With DFT-r2SCAN, we obtain for La2PdZnO6 [R-3] (remark: without LO-TO splitting) a highest phonon wavenumber at q = 0 (without LO–TO splitting) of 634 cm⁻¹.

With DFT-PBEsol, we obtain for VNbCN [I41md] (remark: without LO-TO splitting) a highest phonon wavenumber at q = 0 (without LO–TO splitting) of 698 cm⁻¹.

With DFT (LDA), we obtain for ClF [P21/c] (P = 4.5 GPa) (remark: without LO-TO splitting) a highest phonon wavenumber at q = 0 (without LO–TO splitting) of 651 cm⁻¹.

With DFT-PBEsol, we obtain for BaSr2CaPd [P4/mmm] (remark: without LO-TO splitting) a highest phonon wavenumber at q = 0 (without LO–TO splitting) of 176 cm⁻¹.

Calculations on ZrRuRhGa [F-43m] ([110]–[001] shear strain: +1.12%) with SevenNet-l3i5 (machine-learned potential) (remark: without LO-TO splitting) yield a highest phonon wavenumber at q = 0 (without LO–TO splitting) of 179 cm⁻¹.

Calculations on YPd2Ga [P63/mmc] (P = 9 GPa) with CHGNet 0.3.0 (machine-learned potential) (remark: without LO-TO splitting) yield a highest phonon wavenumber at q = 0 (without LO–TO splitting) of 159 cm⁻¹.

With DFT-r2SCAN, we obtain for PdCuZn [I4mm] (remark: without LO-TO splitting) a highest phonon wavenumber at q = 0 (without LO–TO splitting) of 205 cm⁻¹.

Calculations on In2GeSTe2 [P3m1] with SevenNet-0 (machine-learned potential) (remark: without LO-TO splitting) yield a highest phonon wavenumber at q = 0 (without LO–TO splitting) of 183 cm⁻¹.

With r²SCAN+rVV10, we obtain for VMoS2Se2 [P-6m2] (remark: without LO-TO splitting) a highest phonon wavenumber at q = 0 (without LO–TO splitting) of 427 cm⁻¹.

With DFT-HSE06, we obtain for HfTiZnIn [P4mm] (+2.4% biaxial strain in the (001) plane, other dimensions held) (remark: doubtful: differences from other cells or methods may come from unequal k-meshes, smearings or other settings; without LO-TO splitting) a highest phonon wavenumber at q = 0 (without LO–TO splitting) of 200 cm⁻¹.

With DFT-PBEsol, we obtain for HgBiOTe [Cmme] (P = 1.5 GPa) (remark: without LO-TO splitting) a highest phonon wavenumber at q = 0 (without LO–TO splitting) of 364 cm⁻¹.

With DFT-PBEsol, we obtain for Y3LuCo4 [Cm] (remark: without LO-TO splitting) a highest phonon wavenumber at q = 0 (without LO–TO splitting) of 266 cm⁻¹.

With DFT-PBEsol, we obtain for CaAgN [P42/mmc] (remark: without LO-TO splitting) a highest phonon wavenumber at q = 0 (without LO–TO splitting) of 754 cm⁻¹.

Calculations on ordered Ga0.5Al0.5Se [P-6m2] (constrained to the GaAlTe2 lattice) with DFT (LDA) (remark: without LO-TO splitting) yield a highest phonon wavenumber at q = 0 (without LO–TO splitting) of 416 cm⁻¹.

Calculations on pyrochlore Sc2Si2O7 [Fd-3m] (-3% biaxial strain in the (111) plane) with DFT-PBEsol (remark: without LO-TO splitting) yield a highest phonon wavenumber at q = 0 (without LO–TO splitting) of 962 cm⁻¹.

With Stillinger-Weber (force field), we obtain for HgZn3STe3 [R3m] (remark: without LO-TO splitting) a highest phonon wavenumber at q = 0 (without LO–TO splitting) of 398 cm⁻¹.

With DFT-PBEsol, we obtain for NbMnPt2 [I4/mmm] (remark: not the ground state; without LO-TO splitting) a highest phonon wavenumber at q = 0 (without LO–TO splitting) of 216 cm⁻¹.

Calculations on MoSiGe [P3212] (P = 9 GPa) with DFT-PBEsol (remark: without LO-TO splitting) yield a highest phonon wavenumber at q = 0 (without LO–TO splitting) of 378 cm⁻¹.

With r²SCAN+D3(BJ)-ATM, we obtain for Sc2AlF9 [P-3m1] (remark: without LO-TO splitting) a highest phonon wavenumber at q = 0 (without LO–TO splitting) of 703 cm⁻¹.

With DFT-PBEsol, we obtain for NaIr2 [Fd-3m] (remark: without LO-TO splitting) a highest phonon wavenumber at q = 0 (without LO–TO splitting) of 257 cm⁻¹.

With vdW-DF2, we obtain for WNi [Pmma] (remark: without LO-TO splitting) a highest phonon wavenumber at q = 0 (without LO–TO splitting) of 228 cm⁻¹.

With DFT-PBEsol, we obtain for Ba2MoZnN [P4/mmm] (remark: without LO-TO splitting) a highest phonon wavenumber at q = 0 (without LO–TO splitting) of 489 cm⁻¹.

With DFT (LDA), we obtain for CaAlF6 [Fm-3m] (remark: without LO-TO splitting) a highest phonon wavenumber at q = 0 (without LO–TO splitting) of 635 cm⁻¹.

Calculations on Hg2Zn3S3Se2 [R3m] with DFT-PBEsol (remark: without LO-TO splitting) yield a highest phonon wavenumber at q = 0 (without LO–TO splitting) of 328 cm⁻¹.

With SevenNet-l3i5 (machine-learned potential), we obtain for Mg4HgZnTe6 [P3m1] (constrained to the Cd4HgZnTe6 lattice) (remark: without LO-TO splitting) a highest phonon wavenumber at q = 0 (without LO–TO splitting) of 215 cm⁻¹.

Calculations on ZrHf2Se4Te2 [P3m1] with r²SCAN+D3(BJ) (remark: without LO-TO splitting) yield a highest phonon wavenumber at q = 0 (without LO–TO splitting) of 251 cm⁻¹.

Calculations on KTlS [P21/m] with revPBE0 (remark: without LO-TO splitting) yield a highest phonon wavenumber at q = 0 (without LO–TO splitting) of 200 cm⁻¹.

With MACE-MPA-0 (machine-learned potential), we obtain for Ti3Co2In3 [P-62m] (constrained to the Zr3Co2In3 lattice) (remark: without LO-TO splitting) a highest phonon wavenumber at q = 0 (without LO–TO splitting) of 184 cm⁻¹.

With DFT-PBEsol, we obtain for SrCu2Sn2 [C2/m] ([001] axis strained uniaxially by +1%) (remark: without LO-TO splitting) a highest phonon wavenumber at q = 0 (without LO–TO splitting) of 206 cm⁻¹.

Calculations on beta-Ge3N4 with r²SCAN+D3(BJ)-ATM (remark: without LO-TO splitting) yield a highest phonon wavenumber at q = 0 (without LO–TO splitting) of 923 cm⁻¹. In the lab, Ge3N4 (Fd-3m) shows a highest zone-centre phonon of 854 cm⁻¹ (polycrystal, Raman).

Calculations on HfTiNbGa [P4mm] with DFT-r2SCAN (remark: without LO-TO splitting) yield a highest phonon wavenumber at q = 0 (without LO–TO splitting) of 249 cm⁻¹.

With rVV10, we obtain for NbV2S6 [R-3] (remark: without LO-TO splitting) a highest phonon wavenumber at q = 0 (without LO–TO splitting) of 379 cm⁻¹.